## YPt$_6$Ge (space group P4/mmm, tetragonal)
r²SCAN results
electronic density of states at the Fermi level N(E$_F$): 0.47 per eV per atom

## LaSe$_2$ (space group P4/nmm, tetragonal)
HSE results
computed energy gap: 0.00 eV
experimental value: LaSe2 (P21/c): band gap 1.06 eV (film, optical transmission)

## Cu$_3$SnS$_4$ (space group P-43m, cubic), Mössbauer hyperfine parameters of 119Sn
r²SCAN results
Sn isomer shift relative to CaSnO$_3$ or SnO$_2$: 1.64 mm/s
electric quadrupole splitting at the tin nucleus: 0.00 mm/s

## ordered K$_{0.75}$Na$_{0.25}$Br (space group Cmmm, orthorhombic)
r2SCAN+rVV10 results
shortest Na–Br bond length: 3.07 angstrom
shortest K–Br bond length: 3.20 angstrom

## MgNi4Bi (space group F-43m)
r²SCAN results
average volume per atom: 13.8 Å³/atom

## CaCu2GaS4 (space group I-42m)
r²SCAN results
computed energy gap: 0.00 eV

## ScHfBi (space group I4/mmm, tetragonal)
r²SCAN results
colour parameter L*: 68
CIELAB a*: 10
CIELAB yellow-blue coordinate b*: -5
CIELAB chroma C*: 11

## BaHI$_3$O$_9$ (space group P2$_1$/c, monoclinic)
r²SCAN results
magnitude of C$_Q$(H): 0.256 MHz
highest nuclear quadrupole resonance frequency of hydrogen: 0.196 MHz

## Mn$_2$CoRh$_9$ (space group P4/mmm, tetragonal)
r²SCAN results
avg. Bader vol. (Mn): 9.8 Å3
avg. Bader vol. (Co): 10.1 Å3
avg. Bader vol. (Rh): 14.8 Å3

## Sc2TiTaN4 (space group P2/m)
r²SCAN results
shortest Ta–N bond length: 2.16 angstrom
shortest Ti–N bond length: 2.16 angstrom
shortest Sc–N bond length: 2.22 angstrom

## BiAlOsO$_6$ (space group P312, trigonal)
r²SCAN results
DOS(E$_F$) (with SOC): 0.17 per eV per atom

## Y$_5$Mo$_2$C$_7$ (space group Cmmm, orthorhombic)
r²SCAN results
compression modulus: 149 GPa

## K2CePuO6 (space group Fm-3m)
r²SCAN results
density of states effective mass for electrons: 22 m_e
CB effective density of states at 300 K: 2.5e+21 cm^-3
ΔE to next CB (same spin): 0.00 eV
m$_h$: 4.2 m_e
valence-band density-of-states effective mass: 3.9 m_e
effective density of states at the valence band edge at 300 K: 2e+20 cm^-3

## Nd$_3$Pt$_4$ (space group R-3, rhombohedral)
r²SCAN results
average Bader charge of Nd: 1.64 e
average Bader charge of Pt: -1.23 e

## Mo$_2$O$_5$ (space group Pmmn, orthorhombic)
r2SCAN+U+rVV10 results
avg. Bader vol. (Mo): 10.2 Å3
avg. Bader vol. (O): 14.4 Å3

## Ta$_{11}$Ru (space group Immm, orthorhombic)
r²SCAN results
width of the photon-energy range with hyperbolic dispersion: 0.00 eV
average interband ε₂ between 800 and 2500 nm: 32

## CeAsO3 (space group P21/c)
r2SCAN+U results
ΔE$_f$: -2.73 eV per atom

## layered hexagonal MgMoN$_2$
GW (G₀W₀@r2SCAN) results
computed energy gap: 1.29 eV

## Ca$_5$Zn$_6$ (space group Cmmm, orthorhombic)
r²SCAN results
electronic density of states at the Fermi level N(E$_F$): 0.78 per eV per atom

## La3IrAg (space group P-1)
r²SCAN results
silver electric field gradient (V$_{zz}$): 4.56 ×10²¹ V/m²
asymmetry parameter η of the Ag EFG tensor: 0.67

## Ba$_4$FeRh$_2$O$_9$ (space group P321, trigonal)
r2SCAN+U results
C$_{11}$: 171 GPa
C$_{12}$: 78.8 GPa
C$_{13}$: 64.5 GPa
C$_{33}$: 260 GPa
C$_{44}$: 44.4 GPa
C$_{14}$: 3.6 GPa

## Tl$_2$RhS$_3$ (space group P2$_1$/m, monoclinic)
r²SCAN results
shortest Rh–S bond length: 2.37 angstrom
shortest Tl–S bond length: 2.84 angstrom

## CsTlB$_2$Cl$_8$ (space group R-3, rhombohedral)
r2SCAN+rVV10 results
shortest B–Cl bond length: 1.86 angstrom
shortest Tl–Cl bond length: 3.25 angstrom
shortest Cs–Cl bond length: 3.52 angstrom

## Sc$_3$TiIn$_4$ (space group P4/mmm, tetragonal)
r²SCAN results
unscreened Drude ħω_p: 3.72 eV
smallest principal Drude plasma energy ħω_p: 2.36 eV
energy of the lowest plasmon mode: 12.91 eV
percentage of solar radiation absorbed by an opaque slab: 48 %
visible light transmission (VLT) through a 10 nm film: 27 %
width of the photon-energy range with hyperbolic dispersion: 0.00 eV